{"formula": "cubic perovskite barium titanium oxide", "case": "under 4 GPa", "lab value": "BaTiO3 (Pm-3m) at ambient pressure: volume = 13.61 Å³/atom (diffraction)", "xc": "revPBE", "volume [Å³ per atom]": 13.0}
{"formula": "AlGaAs2", "sg": "P1", "xc": "DFT (LDA)", "volume [Å³ per atom]": 22.3}
{"formula": "Ag5CuSn2", "sg": "Pm", "case": "-2% uniaxial strain parallel to [010]", "xc": "DFT-PBEsol", "volume [Å³ per atom]": 17.4}
{"formula": "Cd2SSe", "sg": "P3m1", "case": "P3m1 chemical order, 12% hetero-pairs", "xc": "DFT-PBEsol", "volume [Å³ per atom]": 26.5}
{"formula": "sinoite (disilicon dinitride oxide)", "case": "(010) in-plane biaxial strain of +1.2%", "lab value": "unstrained Si2N2O (Cmc21): volume = 11.70 Å³/atom (diffraction)", "xc": "PBE+D4", "volume [Å³ per atom]": 12.1}
{"formula": "CdZn3S4", "sg": "P3m1", "case": "+2.4% uniaxial strain parallel to [1-100]", "xc": "DFT-r2SCAN", "volume [Å³ per atom]": 21.1}
{"formula": "AlAs (aluminium arsenide)", "sg": "Cmcm", "lab value": "AlAs (F-43m): volume = 22.67 Å³/atom (diffraction)", "xc": "PET-OMAD-S (machine-learned potential)", "volume [Å³ per atom]": 17.9}
{"formula": "wurtzite cadmium(II) selenide", "case": "+1.5% uniaxial strain parallel to [0001]", "lab value": "unstrained CdSe (P63mc): volume = 28.05 Å³/atom (diffraction)", "xc": "PBE+D3", "volume [Å³ per atom]": 28.8}
{"formula": "SiGe", "sg": "Pmma", "case": "(100) in-plane biaxial strain of -2.4%", "xc": "MACE-MPA-0 (machine-learned potential)", "volume [Å³ per atom]": 21.0}
{"formula": "MoSeTe", "sg": "P3m1", "xc": "PBE+D3(BJ)", "volume [Å³ per atom]": 21.8}
{"formula": "MoAg", "sg": "Cmmm", "xc": "DFT (LDA)", "volume [Å³ per atom]": 15.5}
{"formula": "2H-tungsten(IV) selenide", "case": "+1.6% uniaxial strain parallel to [1-100]", "lab value": "unstrained WSe2 (P63/mmc): volume = 20.26 Å³/atom (diffraction)", "xc": "MACE-MPA-0+D3(BJ) (machine-learned potential)", "volume [Å³ per atom]": 20.8}